DFT-r2SCAN gives MnPd2 (space group Pnma) a total magnetic moment per atom of 0.00 μ_B/atom. rev-vdW-DF2 predicts that Li3YBi2 (space group P-3m1) has a total magnetic moment per atom of 0.00 μ_B/atom. DFT-r2SCAN predicts that LiAg₂Cl₃ (space group P3̄m1) has a total magnetic moment per atom of 0.00 μ_B/atom. DFT-r2SCAN predicts that B19 AuCd has a total magnetic moment per atom of 0.00 μ_B/atom. r²SCAN+rVV10 gives NaCaSiO₃(OH) (space group P2₁) a total magnetic moment per atom of 0.00 μ_B/atom. DFT-r2SCAN predicts that YRh₃ (space group P6₃/mmc) has a total magnetic moment per atom of 0.00 μ_B/atom. r²SCAN+U predicts that Cu₂CoSiO₅ (space group C2/m) has a total magnetic moment per atom of 0.00 μ_B/atom. r²SCAN+rVV10 gives SbAsSe₃ (space group P2₁/c) a total magnetic moment per atom of 0.00 μ_B/atom. r²SCAN+rVV10 predicts that delafossite platinum cobaltate has a total magnetic moment per atom of 0.00 μ_B/atom. DFT-HSE06 predicts that CoPt₃O₆ (space group Cmmm) (remark: the magnetic order is undecided) has a total magnetic moment per atom of 0.00 μ_B/atom. DFT-r2SCAN predicts that melilite-type Sr₂CoGe₂O₇ has a total magnetic moment per atom of 0.00 μ_B/atom. In experiments on Sr2CoGe2O7 (P-421m), the saturation moment per atom is 0.285 μB (in a saturating field, in the basal plane, 1.4 K, pulsed-field magnetization). DFT-r2SCAN predicts that AgPF6 (space group Fm-3m) has a total magnetic moment per atom of 0.00 μ_B/atom. r²SCAN+rVV10 gives PbNdO (space group P4/nmm) (remark: 4f moments left out) a total magnetic moment per atom of 0.00 μ_B/atom. DFT-r2SCAN predicts that NiAs-type barium oxide has a total magnetic moment per atom of 0.00 μ_B/atom. DFT-r2SCAN gives ThNi2P2 (space group P4/nmm) a total magnetic moment per atom of 0.00 μ_B/atom. r²SCAN+rVV10 gives CoC₂PO₄NH₆ (space group P1̄) a total magnetic moment per atom of 0.00 μ_B/atom. DFT-r2SCAN predicts that Ta2WOs (space group Fm-3m) has a total magnetic moment per atom of 0.00 μ_B/atom. DFT-r2SCAN predicts that LiAu₇Al₂ (space group I4/mmm) has a total magnetic moment per atom of 0.00 μ_B/atom. DFT-r2SCAN gives Cu₂Si (space group P6̄2m) a total magnetic moment per atom of 0.00 μ_B/atom. DFT-r2SCAN predicts that PrAg₅Al₇ (space group Imm2) (remark: 4f moments left out) has a total magnetic moment per atom of 0.00 μ_B/atom. DFT-r2SCAN gives Nb₃GaC (space group Cmcm) a total magnetic moment per atom of 0.00 μ_B/atom. HSE06+D3 predicts that sphalerite-type cadmium selenide has a total magnetic moment per atom of 0.00 μ_B/atom. DFT-r2SCAN gives Y₂CTe (space group R3̄m) a total magnetic moment per atom of 0.00 μ_B/atom. DFT-r2SCAN predicts that pyrochlore La2Ti2O7 (space group Fd-3m) has a total magnetic moment per atom of 0.00 μ_B/atom. DFT-r2SCAN gives ZrTiMo (space group Imma) a total magnetic moment per atom of 0.00 μ_B/atom. DFT-r2SCAN gives Ca2ZnSn3 (space group P63/mmc) a total magnetic moment per atom of 0.00 μ_B/atom. DFT-r2SCAN predicts that SrTeO₄ (strontium tellurate) (space group Pbcn) has a total magnetic moment per atom of 0.00 μ_B/atom. DFT-r2SCAN predicts that Sc₆SbSe₅ (space group C2/m) has a total magnetic moment per atom of 0.00 μ_B/atom. r²SCAN+rVV10 predicts that Na3Ag3Sb2 (space group R-3m) has a total magnetic moment per atom of 0.00 μ_B/atom. DFT-r2SCAN predicts that Ru₂VIn (space group Fm3̄m) has a total magnetic moment per atom of 0.00 μ_B/atom. r²SCAN+U+rVV10 gives MgVO₃ (space group Cmcm) (remark: the magnetic order is undecided) a total magnetic moment per atom of 0.00 μ_B/atom. DFT-r2SCAN predicts that ZnGaON (space group Pmc2₁) has a total magnetic moment per atom of 0.00 μ_B/atom.